Calculated properties

* CrB-type VB (Cmcm): r2SCAN meta-GGA ρ 5.703 g/cm³, average nearest-neighbour interatomic distance 2.007 angstrom, lattice parameter along the a axis 3.033 angstrom, b-axis lattice constant 8.012 angstrom, c 2.960 angstrom, average V-site bond length (7 nearest neighbors) 2.251 angstrom; vs expt.: density = 5.62 g/cm³ (X-ray density), a = 3.059, b = 8.046, c = 2.971 Å (polycrystal, X-ray diffraction, on the paper's own axes)
* Fe1 Ni1 (P4mm, tetragonal): EAM (force field) atomic volume 11 Å³ per atom; vs expt.: Fe1 Ni1 (P4/mmm): volume = 11.49 Å³/atom (diffraction)
* Ge1 O6 Sc2 Ti1 (R3, rhombohedral), +1% isotropic strain within the (0001) plane: DFT-LDA (remark: doubtful) hole eff. mass (directional harmonic avg.) 6.324 m_e
* cubic barium fluoride: DFT (PBE) one-third of the trace of the high-frequency dielectric tensor 2.358, long-wavelength refractive index n_∞ averaged over polarisation directions 1.536, birefringence n_∥ − n_⊥ relative to the optic axis 0.000; vs expt.: electronic permittivity = 2.17 (fluorite, 298 K), refractive index = 1.46 (infrared optical material)
* C1 Ge1 O6 Pb1 (P2, monoclinic): HSE06 hybrid DFT calculated E_g^dir 2.510 eV
* Al1 Ga1 In2 Sb4 (P-4m2, tetragonal): B3PW91 calculated E_g^dir 1.062 eV
* Al1 Ga1 P2 (P3m1, trigonal), under uniaxial strain of -1.5% in the [0001] direction: DFT-LDA strain energy per atom 2.492 meV atom⁻¹, uniaxial stress (+ tensile, − compressive) -2.621 GPa
* Al1 In3 N4 (Pm, monoclinic), under uniaxial strain of +2% in the [100] direction: GFN1-xTB (tight binding) atomic volume 16 Å³ per atom
* Ta1 W1 (Cmmm, orthorhombic): DFT (PBE) density of states N(E) averaged over approximately E_F ± 0.4 eV 0.734 states/eV per atom
* O6 Si2 Sn1 (C2, monoclinic), under uniaxial strain of +3% in the [100] direction: PBEsol+D3 minimum optical phonon frequency ω_min at the Γ point (imaginary modes negative) 131.6 cm^-1
* Er1 Pb1 Zn1 (F-43m, cubic), +3% isotropic strain within the (001) plane: DFT-LDA (remark: not the ground state) density of states N(E) averaged over approximately E_F ± 0.2 eV 5.462 states/eV per atom, Fermi velocity averaged over the Fermi surface 0.367 10⁵ m/s, DOS spin polarization near E_F -95.34 %, largest local spin magnetic moment μ_spin 2.292 μ_B
* Sn2GeC (Pmm2): DFT (PBEsol) (remark: doubtful) density of states N(E) averaged over approximately E_F ± 0.2 eV 0.350 states/eV per atom, Fermi velocity averaged over the Fermi surface 6.689 10⁵ m/s
* C4 Ti5 W3 (R3m, rhombohedral), -0.5% isotropic strain within the (0001) plane: PET-MAD-S 1.6 (machine-learned potential) strain energy per atom 0.720 meV atom⁻¹, mean biaxial stress (tension positive) -1.840 GPa
* Ca1 Mn2 O8 Sr3 (P4mm, tetragonal): r2SCAN meta-GGA magnetization M 0.0 μB/atom
* Al1 As2 B1 (P-3m1, trigonal): DFT (PBEsol) density of states N(E) averaged over approximately E_F ± 0.2 eV 0.424 states/eV per atom, Fermi velocity averaged over the Fermi surface 8.676 10⁵ m/s
* Co12 Mo2 Nb1 Ta1 (P-6m2, hexagonal): LAK (remark: doubtful) magnetization M 0.5 μB/atom